1. tetragonal SiS2 [I-42d]: HSE06@PBE calculated band gap 3.99 eV
2. monoclinic As2Te3 [C2/m]: HSE06@PBE calculated band gap 0.49 eV [expt.: band gap = 1.0 eV (298 K)]
3. cubic MgSc2S4 [Fd-3m]: DFT (PBE) calculated band gap 1.55 eV [expt.: band gap = 3.0 eV (powder, 300 K, optical)]
4. trigonal HgBe3S3Se [P3m1]: HSE06@PBE calculated band gap 1.00 eV
5. monoclinic BaNi2As2 [C2/m], +2.4% biaxial strain in the (001) plane, other dimensions held: DFT (PBEsol) calculated band gap 0.00 eV [expt.: unstrained BaNi2As2 (C2/m): band gap = 0 eV (a metal, no gap)]
6. hexagonal InAu2Sb [P-6m2], on the lattice of InCu2Sb: revPBE calculated band gap 0.00 eV
7. trigonal HgZnSSe [P3m1]: TPSS calculated band gap 0.00 eV
8. orthorhombic SnGeSi2O8 [Cmm2], -1.6% biaxial strain in the (100) plane: DFT (PBEsol) calculated band gap 2.72 eV
9. cubic GaP: DFT (PBE) calculated band gap 1.48 eV [expt.: band gap = 2.26 eV (cubic, 300 K)]
10. orthorhombic Ti2SiGe [Pmma], +2% biaxial strain in the (010) plane: DFT-LDA calculated band gap 0.00 eV
11. rhombohedral ZnSnN2 [R3m], +2.25% biaxial strain in the (11-20) plane, other dimensions held: DFT (PBE) calculated band gap 0.00 eV
12. orthorhombic ScPb2NbO6 [Amm2], -1.5% biaxial strain in the (001) plane: DFT (PBEsol) calculated band gap 2.61 eV [expt.: unstrained ScPb2NbO6 (alloy, Pm-3m): band gap = 3.2 eV (optical absorption edge)]
13. K2SeO [P63mc], +1.6% uniaxial strain along [0001]: PBE+D3 calculated band gap 0.94 eV
14. monoclinic Ru2GeSi [P21], +1.6% uniaxial strain along [001]: HSE06@PBE (remark: doubtful: the k-points may have missed a band edge, or a crossing of bands) calculated band gap 0.25 eV [expt.: unstrained RuSi0.5Ge0.5 (alloy, P213): band gap = 0.2 eV (electrical transport)]
15. HfSSe, sheet: HSE03 (remark: doubtful: the result may owe much to the strain of another method's geometry) calculated band gap 1.20 eV
16. ScCdInO4 [R3m], +2.4% biaxial strain in the (0001) plane, other dimensions held: AM05 calculated band gap 1.17 eV
17. monoclinic Pb2ZrTiO6 [Cm]: DFT (PBEsol) calculated band gap 2.78 eV
18. monoclinic Ga2AlAs3 [Cm]: DFT (PBE) calculated band gap 0.56 eV
19. orthorhombic Li2PdO2 [Immm], -2.25% uniaxial strain along [010]: GW (G₀W₀@PBEsol) calculated band gap 2.91 eV
20. GaAlO3 [Cm], -2% biaxial strain in the (001) plane: DFT (PBE) calculated band gap 3.08 eV [expt.: GaAlO3 (alloy, R-3c): band gap = 6.45 eV (film, XPS energy-loss onset)]
21. trigonal InGaAlAs3 [P3m1]: HSE06 hybrid DFT calculated band gap 0.83 eV
22. hexagonal Ta3AlC2 [P63/mmc], +2% uniaxial strain along [0001]: LAK calculated band gap 0.00 eV
23. PdNi [P-6m2], +2.25% biaxial strain in the (10-10) plane: AM05 calculated band gap 0.00 eV
24. trigonal CaCd2As2 [P-3m1], -1.5% biaxial strain in the (0001) plane: GW (G₀W₀@PBE) calculated band gap 0.64 eV
25. Ga2AlSb3 [I-4m2], -3% biaxial strain in the (001) plane, other dimensions held: HSE06@PBE calculated band gap 1.30 eV
26. MoSeTe, sheet, +0.75% uniaxial strain in its plane, at right angles to a shortest lattice vector: HSE06@PBE calculated band gap 1.69 eV
27. CdHgSe2 [P3m1]: HSE06 hybrid DFT calculated band gap 0.58 eV
28. monoclinic HfZrW2N4O4 [Cm]: PBE0@PBE calculated band gap 3.02 eV
29. W3MoO12 [Cm], +1.2% uniaxial strain along [100]: mBJ calculated band gap 2.23 eV
30. LiInSn2O6 [Pmm2], -0.5% biaxial strain in the (001) plane: DFT (PBEsol) calculated band gap 0.90 eV
31. monoclinic Mg3Cd4SeTe6 [Cm]: optB86b-vdW calculated band gap 1.24 eV
32. orthorhombic Fe4Co3Ni [Cmmm], -0.75% uniaxial strain along [010]: r2SCAN meta-GGA calculated band gap 0.00 eV